DFT results

rhombohedral B2KNbO6 [R-3, No. 148] by r2SCAN+D3(BJ)-ATM (remark: without LO-TO splitting) => highest-frequency Γ mode without LO–TO splitting 1229 1/cm
orthorhombic Cd2CuTi6 [Fmmm, No. 69] by PBEsol => V/N 16.7 Å³/atom
K3TaSeTe3 [R3m] by MACE-MPA-0 (machine-learned potential) => wavenumber of the lowest-lying optical phonon at the Brillouin zone centre (negative if imaginary) 44.95 1/cm
rhombohedral Al4BPSb4 [R3m, No. 160] by MS-PBEl => V/N 25.7 Å³/atom
tetragonal ordered Rb0.5Li0.5Cl [P4/nmm, No. 129], +2.4% [001] uniaxial strain by PBEsol => calculated E_g 4.65 eV
TiRh3 [Pm-3m], -3% uniaxial strain along [001] by r2SCAN => V/N 13.8 Å³/atom [experiment: unstrained TiRh3 (Pm-3m): volume = 13.96 Å³/atom (diffraction)]
rhombohedral ordered Zn0.25Hg0.75Te [R3m, No. 160] by optPBE-vdW => ΔH_f -0.15 eV per atom
tetragonal Nb4Ni5RuTi2 [I4mm, No. 107] by PET-OMat-S (machine-learned potential) => Voigt–Reuss–Hill shear modulus 45.47 GPa, polycrystalline Young's modulus (Hill) 125.7 GPa, highest zone-center phonon frequency of the computed cell 321.2 1/cm, Hill-averaged Poisson ratio 0.382, polycrystalline longitudinal sound velocity 5.359 km s⁻¹, isotropic aggregate V_S 2.341 km s⁻¹
Mg2Cd4S5Se [Pmm2] by BEEF-vdW => V/N 20.8 Å³/atom
tetragonal Ag2CaSnTe4 [I-42m, No. 121] by HSE06 => calculated E_g 1.36 eV
tetragonal BiCuOSe [P4/nmm, No. 129], +1.5% equibiaxial strain in (001), other strain components zero by optB88-vdW => calculated direct band gap 0.231 eV
monoclinic ordered Sc0.5In0.25Al0.25N [P2/m, No. 10] by PBEsol => bulk modulus K 212 GPa